DFT results

According to r²SCAN, Ga₅PAsSb₃ (space group R3m) has a lowest optical-branch frequency at the BZ center (negative for an imaginary mode) of 37.54 cm^-1. According to PBEsol, Sc2InAl2N5 (space group R-3m) has an isotropically averaged refractive index n(λ → ∞) of 2.927. At the PET-OMat-S (machine-learned potential) level, Hg₆S₂Se₃Te (space group P3m1) shows an elastic stiffness constant C44 of 12.34 GPa, a Poisson's ratio from the Hill-averaged bulk and shear moduli of 0.343, a longitudinal acoustic velocity (polycrystalline average) of 2.841 km s⁻¹, an aggregate shear-wave velocity V_S of 1.387 km s⁻¹ and a Debye temperature Θ_D from the average sound velocity of 148.5 K. At the PBEsol level, BaLaS₂F (space group P4/nmm) ((100)-plane biaxial strain: +1%, cell clamped out of plane) shows an E(ε) − E(0) of 1.926 meV/atom and a mean in-plane stress (negative in compression) of 1.204 GPa. According to PBEsol, Sc4NS3 (space group Cmmm) has a formation energy of -2.0 eV/atom. At the PBEsol level, AgAlSTe (space group I2₁2₁2₁) (remark: without LO-TO splitting) shows a highest optical phonon frequency at Γ of 403 cm^-1. At the PET-OMAD-S (machine-learned potential) level, NbWTi₂C₄ (space group R3m) shows a volume of 10 A^3/atom. At the r²SCAN-L level, Ag3Au3TaNbS8 (space group C222) shows a formation energy of -0.5 eV/atom. According to PBEsol, TaNb5 (space group Cmmm) (on the lattice of TaMo5) has a lowest optical-branch frequency at the BZ center (negative for an imaginary mode) of 145.9 cm^-1. At the MACE-MPA-0 (machine-learned potential) level, epsilon-FeSi-type nickel monosilicide ((001) biaxial strain, ε = -3%) shows an E(ε) − E(0) of 16.81 meV/atom and a mean in-plane stress (negative in compression) of -7.951 GPa. According to PET-MAD-S 1.6+D3(BJ) (machine-learned potential), Cd₃HgSTe₃ (space group P3m1) has an elastic stiffness constant C44 of 7.39 GPa, a Poisson's ratio from the Hill-averaged bulk and shear moduli of 0.395, a longitudinal acoustic velocity (polycrystalline average) of 3.052 km s⁻¹, an aggregate shear-wave velocity V_S of 1.272 km s⁻¹ and a Debye temperature Θ_D from the average sound velocity of 134.8 K. At the r²SCAN level, Ga₂NAs (space group R3m) (at p = 6 GPa) (remark: doubtful: two programs disagree under PBEsol) shows a ρ_0λ along c of 102.9 10⁻¹⁶ Ω m². At the PBEsol level, MnBeGeSiAs₄ (space group I-4) shows a magnetic moment per atom of 0.6 μ_B/atom. According to HSE06, Rb2LiAlF6 (space group Fm-3m) has a calculated E_g (direct) of 9.954 eV. According to r²SCAN, Sn (space group Pm-3n) has a DOS within ~0.2 eV of E_F of 0.574 states/eV per atom. At the DD-RSH-CAM level, foordite (tin niobate) (uniaxial [100] strain of -1.2%) shows a calculated E_g (direct) of 2.962 eV. At the optPBE-vdW level, TaAuPtPd (space group I-4m2) shows a formation energy of -0.4 eV/atom. At the HSE06 level, Ca2SnO4 (space group Pbam) (+1.5% biaxial strain in the (001) plane) shows a cell length a of 5.823 Å, a b of 9.887 Å, a cell parameter along the c axis of 3.235 Å, a density of 4.687 g/cm^3, a mean NN distance of 2.161 Å and a shortest Ca nearest-neighbour distance of 2.366 Å. As measured, Ca2SnO4 (orthorhombic Pb2PtO4-type, Pbam) has a = 5.75, b = 9.699, c = 3.266 Å (powder XRD, on the paper's own axes). At the BEEF-vdW level, aluminum phosphide (AlP) (space group P4₂/mnm) shows a volume of 22 A^3/atom. At the MACE-MPA-0 (machine-learned potential) level, LuInSi₂O₇ (space group C2) shows a bulk elastic modulus of 147 GPa. According to HSE06, Ta₄Pt (space group R-3m) has a calculated band-gap energy of 0.0 eV. At the AM05 level, Cd₃Zn₂S₄Se (space group R3m) shows a volume of 23 A^3/atom. At the HSE06 level, InGa₄As₂Sb₃ (space group R3m) (under uniaxial strain of +1.5% in the [0001] direction, other dimensions fixed) shows an E(ε) − E(0) of 2.260 meV/atom and a uniaxial stress (tension positive) of 1.717 GPa. According to rSCAN, Mo₂InSn₃ (space group Fmm2) (remark: doubtful: it includes the strain energy of another functional's geometry) has a formation energy of 0.1 eV/atom.